Simulation summary

| crystal | symmetry | system | theory | remark | result | experimental value |
|---|---|---|---|---|---|---|
| TiPt4Te6Se4 | P3m1 | +1.2% biaxial strain in the (0001) plane | rev-vdW-DF2 | - | strain normal to the (0001) plane -1.566 % | - |
| NbAs (niobium arsenide) | I41md | - | DFT-PBEsol | - | bulk modulus 177 GPa | bulk modulus 180 GPa (tetragonal, high-pressure XRD) |
| CoNiGeSi | Pmm2 | -1% biaxial strain in the (100) plane | DFT (r2SCAN) | doubtful: the average over energy may be far from the value at the Fermi level itself, and can even change the other way | density of states within about 0.2 eV of the Fermi level 0.517 states/eV per atom | - |
| H2NiSO5 | C2/c | under uniaxial strain of +2% in the [001] direction | DFT (LDA) | - | magnetic moment 0.2 μB per atom | - |
| CdZn2S2Se | P3m1 | - | TASK | - | hole mass (harmonic mean over directions) 0.563 m_e | - |
| Ga2AlSbAs2 | P3m1 | - | hybrid DFT (HSE06) | - | theoretical smallest direct gap 0.487 eV | - |
| MnFePtNi | Pmmm | - | DFT-PBEsol | - | longest distance from Pt to its first shell of neighbours 2.596 Å | - |
| ScAlO3 (scandium aluminate) | R3m | under uniaxial strain of +1% in the [11-20] direction | DFT-PBEsol | - | mean transverse strain -0.335 % | - |
| TiSiO4 (titanium orthosilicate) | Cmmm | - | revPBE | - | hole mass (harmonic mean over directions) 1.817 m_e | - |
| Cs2NaYF6 (cesium sodium yttrium fluoride) | Fm-3m | - | DFT (r2SCAN) | - | theoretical band gap 8.1 eV | - |
| YGaN2 | P3m1 | - | PET-OMAD-S (machine-learned potential) | - | formation energy -0.9 eV per atom | - |
| tetragonal hafnium oxide | - | - | GW (G₀W₀@PBE) | - | theoretical smallest direct gap 6.253 eV | HfO2 (phase not stated): smallest direct gap 5.9 eV |